Ge2SiC (space group P-4m2), -2% biaxial strain in the (100) plane; DFT (PBEsol); volume per atom: 16 Å3/atom
tetragonal AgInO2 (space group P4/mmm); PBE+D3(BJ) (remark: doubtful); DOS within ~0.2 eV of E_F: 0.281 states/eV per atom
rhombohedral KLiTa2O6 (space group R32); BLYP; theoretical direct band gap: 2.690 eV
Ag4PdNiSn2 (space group Pm), -2% biaxial strain in the (001) plane; DFT (PBEsol); a-axis lattice constant: 4.940 Å; cell length b: 4.492 Å; unit cell dimension c: 5.940 Å; mass density: 10.51 g/cm^3; mean NN distance: 2.763 Å; shortest Sn nearest-neighbour distance: 2.727 Å
monoclinic Li2InGaO4 (space group P2/m); DFT (PBEsol); average distance from the Li site to its 2 nearest neighbors: 2.184 Å
rhombohedral Pb3Ge3WO12 (space group R3); HSE06@PBE; theoretical direct band gap: 5.062 eV
trigonal ZnSiCS (space group P3m1); DFT (PBEsol); mass density: 4.128 g/cm^3; mean NN distance: 2.032 Å; a-axis lattice constant: 3.290 Å; unit cell dimension c: 5.902 Å; mean first-shell distance ⟨R⟩ for the Zn site: 2.012 Å
CaLiNiP2 (space group I-4m2); DFT (PBEsol); DOS within ~0.2 eV of E_F: 0.256 states/eV per atom
monoclinic Fe2Co2Pd3Ni (space group P2/m), (001)-plane biaxial strain: +1.6%; DFT (PBE); theoretical bandgap energy: 0.0 eV
B20 NiSi (space group P213), +1.2% uniaxial strain along [001]; optB88-vdW; theoretical bandgap energy: 0.0 eV [measured: unstrained NiSi (Pnma): band gap 0 eV (a metal, no gap)]
rhombohedral GeSi9 (space group R3m); DFT (PBEsol); volume per atom: 20 Å3/atom
rhombohedral HfNbCN (space group R3m), 5 GPa; DFT (PBE); volume per atom: 11 Å3/atom